DFT results

Compound, Symmetry, Case, Theory, Vacuum work function [eV], expt.
VSi2, F222, (310) surface, r²SCAN, 4.30, VSi2 (P6422): work function = 4.63 eV (photoemission in ultrahigh vacuum)